{"formula": "LiBiSSe", "sg": "R3m", "xc": "evGW0@r2SCAN", "calculated band gap [eV]": 1.96}
{"formula": "orthorhombic intermetallic TaRh2", "sg": "Cmmm", "case": "+1.6% biaxial strain in the (001) plane", "xc": "DFT-PBEsol", "lowest q = 0 optical phonon frequency ν_opt (minus sign if imaginary) [cm^-1]": 90.57}
{"formula": "tetragonal Ba3Hf2O7 (barium hafnium oxide)", "sg": "I4/mmm", "xc": "DFT-PBEsol", "formation energy per atom [eV per atom]": -3.31}
{"formula": "orthorhombic intermetallic Ti6W3Ni2Pd", "sg": "Immm", "xc": "DFT-PBEsol", "longitudinal acoustic velocity (polycrystalline average) [km s⁻¹]": 5.484, "polycrystalline transverse sound velocity [km s⁻¹]": 2.885, "elastic Debye temperature θ_D [K]": 393.6}
{"formula": "monoclinic LiO8 (lithium oxide)", "sg": "C2", "xc": "DFT-r2SCAN", "lattice parameter along the a axis [angstrom]": 7.728, "b [angstrom]": 6.009, "unit-cell edge length c [angstrom]": 4.966, "theoretical density [g/cm^3]": 2.453, "conventional-cell β [degrees]": 127.6}
{"formula": "orthorhombic intermetallic ReRh2", "sg": "Cmcm", "case": "+1% biaxial strain in the (010) plane", "xc": "DFT-r2SCAN", "remark": "without LO-TO splitting", "highest phonon wavenumber at q = 0 (without LO–TO splitting) [cm^-1]": 245}
{"formula": "trigonal AcCuTeO6", "sg": "P312", "case": "+2.4% shear strain between [11-20] and [0001]", "xc": "DFT-r2SCAN", "lowest q = 0 optical phonon frequency ν_opt (minus sign if imaginary) [cm^-1]": 91.46}
{"formula": "cubic intermetallic Ti6PdCu", "sg": "Pm-3", "xc": "PET-OMAD-S (machine-learned potential)", "remark": "without LO-TO splitting", "highest phonon wavenumber at q = 0 (without LO–TO splitting) [cm^-1]": 269}
{"formula": "monoclinic Ca2Sc2O5 (calcium scandium oxide)", "sg": "C2/m", "xc": "DFT-PBEsol", "elastic Debye temperature θ_D [K]": 619.2}
{"formula": "cubic intermetallic RuCuIr2", "sg": "Fm-3m", "xc": "DFT-PBEsol", "remark": "doubtful: two programs disagree under PBEsol", "magnetic moment per atom [Bohr magnetons per atom]": 0.40}
{"formula": "VMo3N4", "sg": "P-6m2", "case": "+2.4% shear strain between [0001] and [1-100]", "xc": "r2SCAN+SOC", "average DOS within approximately ±0.2 eV of the Fermi level [states/eV per atom]": 0.348, "strain energy [meV atom⁻¹]": 4.196, "shear stress [GPa]": 5.848}
{"formula": "GdSF", "sg": "P4/nmm", "expt.": "volume 16.75 Å³/atom (diffraction)", "xc": "DFT-r2SCAN", "mean atomic volume [Å3/atom]": 16.8}
{"formula": "orthorhombic Sc2AlN3 (scandium aluminum nitride)", "sg": "Cmcm", "xc": "PET-OMat-S (machine-learned potential)", "remark": "without LO-TO splitting", "highest phonon wavenumber at q = 0 (without LO–TO splitting) [cm^-1]": 646}
{"formula": "trigonal SrMg2SbBi", "sg": "P3m1", "xc": "PBEsol+D3(BJ)", "m_e* [m0]": 0.28}
{"formula": "PtRhCuAl3", "sg": "Pmm2", "xc": "DFT-PBEsol", "longitudinal acoustic velocity (polycrystalline average) [km s⁻¹]": 4.708, "polycrystalline transverse sound velocity [km s⁻¹]": 1.735, "elastic Debye temperature θ_D [K]": 232.5}
{"formula": "tetragonal BaCu2GaGe (barium copper gallium germanide)", "sg": "I-4m2", "xc": "PET-MAD-S 1.6 (machine-learned potential)", "remark": "without LO-TO splitting", "highest phonon wavenumber at q = 0 (without LO–TO splitting) [cm^-1]": 186}
{"formula": "cubic intermetallic CoW", "sg": "Pm-3m", "xc": "DFT-PBEsol", "remark": "not the ground state", "mean atomic volume [Å3/atom]": 13.1}
{"formula": "rhombohedral Cd2AlBiO6 (cadmium aluminum bismuth oxide)", "sg": "R3", "xc": "DFT-HSE06", "mean atomic volume [Å3/atom]": 12.4}
{"formula": "tetragonal molybdenum dioxide", "xc": "LAK", "magnetic moment per atom [Bohr magnetons per atom]": 0.67}
{"formula": "monoclinic LiAuF4 (lithium tetrafluoroaurate)", "sg": "C2/m", "xc": "DFT-PBEsol", "calculated band gap [eV]": 2.03}
{"formula": "triclinic Si3GeS6Se2", "sg": "P1", "xc": "optB88-vdW", "m_e* [m0]": 0.85}
{"formula": "tetragonal lanthanum niobate", "case": "-0.8% biaxial strain in the (001) plane", "expt.": "unstrained LaNbO4 (C2/c): volume 13.85 Å³/atom (diffraction)", "xc": "HISS", "mean atomic volume [Å3/atom]": 13.8}
{"formula": "rhombohedral CsYTeSe", "sg": "R3m", "xc": "evGW0@PBEsol", "calculated E_g (direct) [eV]": 3.005}
{"formula": "rhombohedral CdAsSe3", "sg": "R-3", "case": "on the lattice of CdPSe3", "xc": "r2SCAN+D3(BJ)", "lowest q = 0 optical phonon frequency ν_opt (minus sign if imaginary) [cm^-1]": 28.90}